Simulation summary

crystal, space group, case, theory, remark, result, observed
orthorhombic LiSbSe2, Pnnm, -, r2SCAN+rVV10, -, ΔEf -0.67 eV per atom, -
monoclinic La2CrO2I4, P21/m, element: Cr, PBEsol+U+V (U and V by linear response), -, maximum local magnetic moment (PBEsol+U+V) 3.83 μB, -
TlPt2Se3, P-3m1, -, PBE, -, net magnetization 0.00 μB per atom, -
tetragonal LuMn4P2, P42/mnm, -, r2SCAN, -, mean atomic volume 14.0 Å³/atom, -
MgMnReTcO6, P1, -, r2SCAN+U, -, mean atomic volume 10.9 Å³/atom, -
hexagonal ErIr2In, P63/mmc, -, r2SCAN, 4f moments left out, net magnetization 0.00 μB per atom, -
K4V2O7, C2/m, no spin, r2SCAN+U, -, computed minimum vertical gap between the valence and conduction bands 3.93 eV, -
rhombohedral Ba2FeRuO6, R3m, -, r2SCAN, -, net magnetization 0.00 μB per atom, -
cubic perovskite CsCaF3, Pm-3m, -, AFQMC on cohesion (with the RPA's size correction), -, E_coh (AFQMC) 4.78 eV per atom; ratio of the correlation contribution to the total cohesive energy 26 %, -
monoclinic SrGe(BO3)2, P21/c, -, r2SCAN, -, mean atomic volume 10.8 Å³/atom, -
trigonal NaLi2ScBi2, P-3m1, -, r2SCAN, -, ΔEf -0.65 eV per atom, -
hexagonal SrAl2O4 (strontium aluminate), P6322, -, r2SCAN+U, -, net magnetization 0.00 μB per atom, -
tetragonal YNi2Si2, I4/mmm, -, r2SCAN+rVV10, -, mean atomic volume 14.7 Å³/atom, volume 14.97 Å³/atom (diffraction)
Eu2NiBeSi2, P-6m2, -, r2SCAN, -, computed Eg 0.00 eV, -
hexagonal CoO(OH) (cobalt oxyhydroxide), P63mc, -, r2SCAN+rVV10, -, mean atomic volume 7.6 Å³/atom, CoO(OH) (P63/mmc): volume 7.77 Å³/atom (diffraction)
monoclinic MnV2O6 (manganese metavanadate), P21/c, -, r2SCAN+U, -, mean atomic volume 10.5 Å³/atom, MnV2O6 (C2/m): volume 11.39 Å³/atom (diffraction)
triclinic BaPtF5, P-1, -, GW (G₀W₀@HSE06), -, computed Eg 5.77 eV, -
rhombohedral Fe6ZnGa, R-3m, -, r2SCAN, -, maximum magnetic moment on an individual atom 2.88 μB; μ_0M_s 1.88 T; absolute value of the spin polarization at EF 55 %; E(lowest non-FM order) − E(FM) 113 meV per magnetic atom, -
hexagonal Na5Li(O2)3, P-6m2, -, r2SCAN, -, density 2.58 g/cc; cohesive energy Ec 3.22 eV per atom, -
monoclinic CsTaB2O6, Cc, "gap: HSE06, wavelength: 589, thickness: 500", "an independent-particle absorption spectrum (r2SCAN+rVV10, shifted to HSE06's gap)", -, Abbe number Vd 37.3, -
tetragonal ScMnAl, P4122, "double counting: fixed, kelvin: 600", "PBEsol+DMFT at 600 K with a fixed double counting, paramagnetic", -, "Eg (DMFT, paramagnetic) 0.0 eV; DMFT mass enhancement 1/Z 2.7; γ_DMFT per f.u. 17.1 mJ/(mol K²); largest long-lived local moment along one axis in paramagnetic DMFT 1.9 μB; maximum DMFT instantaneous local moment √⟨m_z²⟩ 2.75 μB", -
Na2NiFeO4, I-4, -, r2SCAN+U, -, ΔEf -1.49 eV per atom, -
tetragonal ordered Ba0.5Ca0.5Te2, P4/nbm, -, PBE, -, mean atomic volume 35.4 Å³/atom, -
monoclinic Fe2VS4, Cc, -, r2SCAN+rVV10, -, ΔEf -0.77 eV per atom, -
rhombohedral IrTeO6, R-3, -, r2SCAN, -, mean atomic volume 11.3 Å³/atom, -
tetragonal AsTeO4F, P4/n, -, r2SCAN+rVV10, -, ΔEf -1.43 eV per atom, -
rhombohedral Al3CrO6, R3, "gap: HSE06, wavelength: 589, thickness: 500", r2SCAN+U, -, computed EP at the smallest direct gap 0.00 eV, -
rhombohedral Ba3Y2Fe3O12, R3, -, r2SCAN+U, -, ΔEf -2.53 eV per atom, -
Ca3CdCr8O16, Pm, -, r2SCAN+U, -, density 5.22 g/cc; energy above the lowest-energy combination of other phases 12 meV/atom, -
tetragonal NaCu2GeO4, I-42m, -, r2SCAN, -, mean atomic volume 11.2 Å³/atom, -
γ-indium monoselenide, R3m, -, r2SCAN, -, density 5.23 g/cc; energy above the lowest-energy combination of other phases -61 meV/atom; cohesive energy Ec 3.14 eV per atom, density 5.53 g/cm³ (rhombohedral)
KMnHO, Pca21, -, r2SCAN+rVV10, -, ΔEf -1.13 eV per atom, -